First-principles data

A sulfur substitutional on oxygen in O1 Zr3 (P6_322) (substitution level 1/6) was studied in WC (remark: doubtful: it includes the strain energy of another functional's geometry), where its ΔE_sub equals 3.00 eV.
Within DFT-PBE, Al1 As1 In2 P2 (Imm2) is found to have an atomic volume of 25.3 Å³/atom.
the As1 Ni1 Se1 (001) surface (P2_13) (5.9 Å thick layer) was studied in DFT-PBE, where its work function φ equals 4.83 eV.
The neutral yttrium vacancy (site 1 of 2) in ordered YTa0.5Nb0.5O4 (P2) (24-atom host supercell) was studied in DFT-PBE (remark: doubtful: the moment doesn't fit the electron count, so bands are partly filled on this k-mesh), where its calculated maximum bandgap in the neighbourhood of the Fermi energy equals 3.524 eV and its calculated energy gap between occupied and unoccupied states equals 0.000 eV.
Within PW91, Hf1 O4 V1 (Pmc2_1) is found to have a net magnetic moment μ of 0.17 μB per atom.
Within DFT-PBE, As1 Hg1 O6 Sb1 (P312) is found to have a formation enthalpy of -1.07 eV per atom.
SrCaSn2O6 (I-42m) was studied in MACE-MPA-0 (machine-learned potential), where its formation enthalpy equals -2.36 eV per atom.
Within DFT-PBE, a 2D sheet of ordered BiSbSe0.5Te2.5 (remark: doubtful) is found to have an E_vac − E_CBM of 4.50 eV.
ordered PbS0.5Se0.5 (P3m1) was studied in DFT-PBEsol, where its atomic volume equals 33.2 Å³/atom.
An iodine substitutional on selenium (next to 2 Ti and 1 Zr) in a sheet of ordered Zr0.5Ti0.5SeTe (with 8.33% iodine) was studied in DFT-PBE (remark: doubtful), where its work function φ equals 4.88 eV.
ordered HfSe1.5S0.5 (Cm) was studied in PET-MAD-S 1.6+D3(BJ) (machine-learned potential), where its G_Hill equals 22.24 GPa, its polycrystalline Young's modulus (Hill) equals 54.48 GPa, its maximum phonon frequency at Γ (simulation cell) equals 291.8 cm-1 and its E_mix (ref. HfS2 and HfSe2, both P-3m1) equals 2.861 meV atom⁻¹.
Li2TaNbO6 (R3) was studied in DFT-r2SCAN, where its calculated maximum bandgap in the neighbourhood of the Fermi energy equals 4.568 eV and its calculated energy gap between occupied and unoccupied states equals 4.568 eV.
The neutral cesium vacancy in Cs1 La1 Te3 Zn1 (Cmcm) (36-site supercell, all Δμ = 0 relative to the elemental phases) was studied in DFT-PBE, where its E_form equals 3.03 eV.
Measurements on YAuPb (F-43m) find a = 6.729 Å (MgAgAs type, X-ray powder diffraction). Within DFT-r2SCAN, MgAgAs-type YAuPb is found to have a unit-cell parameter a of 6.798 Å.
Within DFT-PBEsol, the (100) surface of Ge3Si (P-4m2) (5.9 Å film, hydrogen-capped) is found to have an ionization energy of 4.61 eV.
A gallium substitutional on titanium in a sheet of ordered Zr0.5Ti0.5PCl (substitution level 1/6) was studied in DFT-r2SCAN, where its calculated maximum bandgap in the neighbourhood of the Fermi energy equals 1.195 eV and its calculated energy gap between occupied and unoccupied states equals 0.391 eV.
ZrTa3C4 (Pm-3m) was studied in LAK (remark: doubtful: it includes the strain energy of another functional's geometry), where its formation enthalpy equals -0.75 eV per atom.
Within DFT-PBE, a 2D sheet of Bi1 Ga1 Sb6 Se4 Te8 (remark: doubtful: it includes the strain energy of another functional's geometry) is found to have a formation enthalpy of -0.18 eV per atom.
the Nb2 Ta1 (001) surface (Fmmm) (21.1 Å thick layer) was studied in DFT-PBEsol (remark: doubtful: it includes the strain energy of another functional's geometry), where its γ_surf equals 2.27 J/m^2.
Within DFT-HSE06, MnZnS2 (P4/mmm) is found to have a net magnetic moment μ of 1.24 μB per atom.
Within DFT-PBE, the (0001) surface of hcp Pd (P63/mmc) (13.9 Å film) is found to have a DOS near E_F (about ±0.2 eV) of 2.401 states/eV per atom.
Within DFT-PBE, the ordered Hg0.6Zn0.4Se0.2Te0.8 (010) surface (Cm) (4.5 Å thick layer) is found to have a calculated energy gap of 1.54 eV.
TlAlPAs (P3m1) was studied in DFT-PBEsol, where its calculated min. direct gap equals 0.187 eV.
Within DFT-PBEsol, Au2 In3 Sn1 (R3m) is found to have a formation enthalpy of -0.23 eV per atom.
ordered Ge2.5Si0.5N4 (I-4) was studied in DFT (LDA), where its unit-cell parameter a equals 6.730 Å and its lattice parameter c equals 6.674 Å.
Within DFT-PBE, ordered Zr0.5Ti0.5N (R-3m) is found to have a DOS near E_F (about ±0.2 eV) of 0.408 states/eV per atom.
gold was studied in revPBE+D3(BJ), where its DOS near E_F (about ±0.2 eV) equals 0.282 states/eV per atom and its mean carrier speed at the Fermi energy equals 13.45 10⁵ m/s.
As measured, TiSi2 (Fddd) has a work function of 3.95 eV. the C54 titanium disilicide (001) surface (10.6 Å thick layer) was studied in DFT-r2SCAN, where its work function φ equals 3.65 eV.
Within DFT-r2SCAN, the thallium bismuth ditelluride (10-10) surface (R-3m) (7.9 Å thick layer) is found to have a γ_surf of 0.32 J/m^2.
Within PBE0, the neutral oxygen vacancy (site 2 of 5) in triclinic CaGe2O5 (32-atom host supercell) is found to have a calculated maximum bandgap in the neighbourhood of the Fermi energy of 3.892 eV and a calculated energy gap between occupied and unoccupied states of 3.892 eV.
A film with its surfaces parallel to the (001) planes of Co1 Ru1 (t ≈ 12 Å, outermost Ru atoms replaced with Al) was studied in DFT-PBEsol, where its mean distance to the closest neighbouring atom equals 2.401 Å, its vertical height h between the lowest and highest atoms equals 9.859 Å and its minimum distance d_min from a substitution site to any atom in the rest of the slab equals 2.489 Å.
Experimentally, bulk Zr0.5Ti0.5O2 (alloy, Pbcn) has a band gap of 3.65 eV (diffuse reflectance at room temperature). Within DFT-r2SCAN, the ordered Zr0.5Ti0.5O2 (100) surface (I-4m2) (7.7 Å thick layer) is found to have a calculated energy gap of 3.50 eV.